How well do first-principles methods describe TbCuW2O8 (P-1)?

Volume: calculated: DFT-r2SCAN 12.35 Å³/atom | experiment: 12.53 Å³/atom (diffraction); 12.75 Å³/atom (diffraction)